CsKPdBr4 (space group I-4m2, No. 119) | r2SCAN | electron effective mass: 1.07 electron masses
CuSeO3 (space group P-1, No. 2) | HSE06+D3(BJ) (remark: not the ground state) | largest spin moment on one atom: 0.727 μB; vs expt.: CuSeO3 (monoclinic, P21/c): ordered moment 0.73 μB (for Cu, 1.5 K, neutron diffraction)
ordered Hf1.5Ti1.5In (space group C222, No. 21) | PET-OMAD-S (machine-learned potential) | shear modulus (Hill average): 52.36 GPa | Young's modulus (Hill average): 135.5 GPa | highest zone-centre vibration of the computed cell: 231.4 cm⁻¹ | energy of mixing from Ti3In and Hf3In in the I4/mmm structure: 19.89 meV/atom | Poisson's ratio (Hill average): 0.294 | longitudinal speed of sound in a polycrystal: 4.286 km/s
In3BiPt (space group Cm, No. 8) | r2SCAN | density of states within about 0.4 eV of the Fermi level: 0.399 states/eV per atom | highest zone-centre vibration of the computed cell: 160.5 cm⁻¹
Na4AgCl5 (space group R-3m, No. 166) | r2SCAN (remark: without LO-TO splitting) | highest zone-center phonon: 253 cm⁻¹
TaNbWRu (space group P4mm) | r2SCAN | resistivity from phonons at 300 K (in the basal plane): 12.65 μΩ cm | resistivity from phonons at 300 K (along c): 14.58 μΩ cm | electron-phonon coupling constant λ: 0.237 | electrons' mean free path at 300 K: 17.01 nm
chalcopyrite ZnSiSb2 | PET-MAD-S 1.6 (machine-learned potential) | volume: 27.5 Å³ per atom
Ba2Zn (space group I4/mcm) | PET-MAD-S 1.6 (machine-learned potential) | shear modulus (Hill average): 8.97 GPa | Young's modulus (Hill average): 22.76 GPa | elastic constant C11: 30.99 GPa | elastic constant C12: 10.62 GPa | elastic constant C13: 7.83 GPa | elastic constant C33: 33.01 GPa